First-principles data

[r2SCAN] SrZrSi2O7 (space group Cmcm, #63): volume = 13.1 Å³/atom; vs lab value: SrZrSi2O7 (P21/c): volume 13.28 Å³/atom (295 K, diffraction)
[PET-MAD-S 1.6+D3(BJ) (machine-learned potential)] B4PAsSb2 (space group Amm2), +1.5% biaxial strain in the (010) plane: volume = 15.4 Å³/atom
[r2SCAN] Na2MgSiS4 (space group I-42m, #121): volume = 20.2 Å³/atom
[PBEsol] InAl5As4Sb2 (space group P3m1): volume = 25.6 Å³/atom
[PBEsol] CdHg3Te4 (space group I-42m, #121): volume = 34.4 Å³/atom
[MACE-MPA-0 (machine-learned potential)] Al2TaNbO8 (space group Imm2): volume = 10.7 Å³/atom
[HSE06] W2AlRh (space group Pmm2): volume = 14.9 Å³/atom
[MACE-MPA-0 (machine-learned potential)] GaAlP2 (space group I-42d, #122), +3% (001) biaxial strain: volume = 21.3 Å³/atom
[PET-MAD-S 1.6 (machine-learned potential)] SrNaN (space group Cmcm, #63): volume = 17.6 Å³/atom
[r2SCAN] BaIn2Te4 (space group Cccm, #66): volume = 39.0 Å³/atom
[r2SCAN] Na3TeF (space group Pm-3m, #221), -1.6% (001) biaxial strain: volume = 19.9 Å³/atom
[r2SCAN] MgTlBiCl6 (space group P312, #149), +1.2% (11-20) biaxial strain: volume = 31.5 Å³/atom